At the r²SCAN level, a neutral Cr vacancy (site 1 of 3) in Ti3Cr3CN5 (P3m1) (48-atom cell) (remark: not the ground state) shows a near-Fermi-level density of states (DOS, window half-width ≈ 0.4 eV) of 0.367 states/eV per atom, a spin polarisation near the Fermi level of 39.82 %, a total magnetic moment per cell of 28.41 μB and a largest local magnetic moment (spin contribution) of 2.567 μB. According to MACE-MPA-0 (machine-learned potential), Co₃Pt₃Ni (R3m) has a lowest optical phonon frequency at Γ (imaginary shown as negative) of 39.18 cm^-1. At the HSE06 level, a hexagonal Ti₃Sn(101̄1) slab (3.4 Å thick) shows a near-Fermi-level density of states (DOS, window half-width ≈ 0.2 eV) of 0.914 states/eV per atom. At the MACE-MPA-0+D3(BJ) (machine-learned potential) level, an atomically thin sheet of BiSb₅Se₆Te₃ (Cm) (1-layer) shows an enthalpy of formation of -0.17 eV/atom. At the r²SCAN level, Hg substituting for In in La2InGe2 (P4/mbm) (1 in 6) shows a near-Fermi-level density of states (DOS, window half-width ≈ 0.4 eV) of 0.432 states/eV per atom. At the HSE06 level, an YbPb(101) slab (P4/mmm) (8.3 Å thick) shows a calculated band-gap energy of 0.00 eV. According to SCAN+rVV10, orthorhombic Fe3B (Pnma) has a total magnetic moment per atom of 1.77 Bohr magnetons per atom. At the HSE06 level, a neutral nitrogen-site vacancy (site 2 of 5) in Al₃B₂N₅ (R3m) (40-atom supercell) (remark: doubtful) shows a total magnetic moment per cell of 0.500 μB and a largest local magnetic moment (spin contribution) of 0.073 μB. According to PBEsol, Cr2Rh5 (C2/c) has an elastic-constant Debye temperature T_D of 498.7 K. At the MACE-MPA-0 (machine-learned potential) level, Ca4Cu3AgCo2O4S4 (C222) (remark: doubtful: it relaxed to a cell whose proportions differ from the given one's by over 8%) shows a transverse sound velocity v_t of the polycrystalline aggregate of 2.445 km/s and an elastic-constant Debye temperature T_D of 331.9 K. According to PBEsol, Lu substituting for Bi in Ba2BiTaO6 (R-3) (1 in 4) has a calculated largest gap near E_F of 2.541 eV and a calculated energy gap between occupied and unoccupied states of 2.541 eV. Experiment gives Ba2BiTaO6 (R-3) a band gap of 3.2 eV (film, 40 nm, optical absorption). At the LDA level, a thin (010)-oriented layer of Al₂Cu (t_film ≈ 8 Å, surface ∥ parent {110}_cubic, outermost Cu → Ru) shows a workfunction of 4.50 eV. At the SCAN level, a substitutional silicon impurity at the copper site in CZTSe (Cu₂ZnSnSe₄) (I4̄2m) (x_Si = 12.5%) shows a calculated energy gap between occupied and unoccupied states of 0.000 eV. According to r²SCAN, a neutral nickel-site vacancy in perovskite LiNiH₃ (40-atom supercell) has a mean radial displacement of the defect's first coordination shell (positive outward) of 0.101 angstrom and a maximum host-atom displacement Δr_max of 0.114 angstrom. At the BEEF-vdW level, ordered CSi₀.₅Ge₂.₅ (Pm) shows an atomic volume of 17.3 Å^3/atom. According to r²SCAN, As substituting for S (next to 2 Hg and 2 Zn) in HgZn2S3 (Cm) (1 in 15) has a length of lattice vector a of 6.854 angstrom, a b lattice parameter of 11.88 angstrom, a c-axis lattice parameter of 3.858 angstrom, an average distance from the dopant site to its 4 nearest neighbors of 2.486 angstrom and a ΔV/V (per-atom volumes) of 0.744 %.